Computed values

[PBEsol] Co4Pt3Pd (space group Pmmm), at 4 GPa: mean atomic volume = 12.6 Å^3/atom
[Tersoff (force field)] Ge5Si (space group #156), pressure: 1.5 GPa: mean atomic volume = 21.8 Å^3/atom
[PBEsol] ZrWC2 (space group P-6m2), -1% biaxial strain in the (0001) plane: mean atomic volume = 11.3 Å^3/atom
[PBE+rVV10L] ordered Si0.75Ge0.25O2 (space group #12): mean atomic volume = 8.4 Å^3/atom
[r2SCAN] AlY2BN4 (space group #8), pressure: 7.5 GPa: mean atomic volume = 12.4 Å^3/atom
[MACE-MPA-0 (machine-learned potential)] In2Sc5N7 (space group #12): mean atomic volume = 11.8 Å^3/atom
[PET-OMat-S (machine-learned potential)] Al6Cu2Co (space group #164): mean atomic volume = 15.8 Å^3/atom
[PBE] NbTaLi2O6 (space group #146), +1.2% (0001) biaxial strain: mean atomic volume = 11.0 Å^3/atom
[r2SCAN] MoNb3 (space group #225): mean atomic volume = 17.3 Å^3/atom
[PBE] ScAlN2 (space group P4/mmm): mean atomic volume = 10.2 Å^3/atom
[EAM (force field)] CoNi7Al8 (space group Pmmm), -0.5% biaxial strain in the (001) plane: mean atomic volume = 11.4 Å^3/atom
[SevenNet-l3i5 (machine-learned potential)] InAuMnZr (space group #99), +1% (110) biaxial strain (remark: doubtful: it relaxed to a cell whose proportions differ from the given one's by over 8%): mean atomic volume = 18.7 Å^3/atom
[GFN1-xTB (tight binding)] gallium nitride: mean atomic volume = 13.0 Å^3/atom; vs observed: volume 11.52 Å³/atom (diffraction)
[PET-OMat-S (machine-learned potential)] ordered Ge1.5Si1.5N4 (space group #166): mean atomic volume = 9.3 Å^3/atom
[SevenNet-0 (machine-learned potential)] Cr2GaCuSe6 (space group #146) (remark: doubtful: it relaxed to a cell whose proportions differ from the given one's by over 8%): mean atomic volume = 22.3 Å^3/atom
[PET-MAD-S 1.6 (machine-learned potential)] tetragonal perovskite barium titanate, -1.2% (001) biaxial strain: mean atomic volume = 12.9 Å^3/atom; vs observed: unstrained BaTiO3 (P4mm): volume 12.86 Å³/atom (diffraction)
[r2SCAN] titanium (space group #229): mean atomic volume = 17.2 Å^3/atom; vs observed: volume 17.68 Å³/atom (298 K, diffraction)
[LDA] ordered Zr0.5Ti0.5Cl4 (space group #3): mean atomic volume = 23.5 Å^3/atom
[PBEsol] CuAl (space group #187): mean atomic volume = 13.3 Å^3/atom; vs observed: CuAl (C2/m): volume 14.03 Å³/atom (diffraction)
[PET-OMat-S (machine-learned potential)] ordered W0.5Mo0.5N (space group #156), -1% (0001) biaxial strain: mean atomic volume = 10.0 Å^3/atom
[vdW-DF-C09] tetragonal hafnium oxide: mean atomic volume = 10.9 Å^3/atom; vs observed: HfO2 (P21/c): volume 11.53 Å³/atom (diffraction)
[SCAN] Co4HfSc (space group #216): mean atomic volume = 12.8 Å^3/atom
[PET-MAD-S 1.6 (machine-learned potential)] barium selenite (space group #11): mean atomic volume = 17.4 Å^3/atom
[MACE-MPA-0 (machine-learned potential)] MoTiSi4 (space group #22), [100] axis strained uniaxially by +1%: mean atomic volume = 13.8 Å^3/atom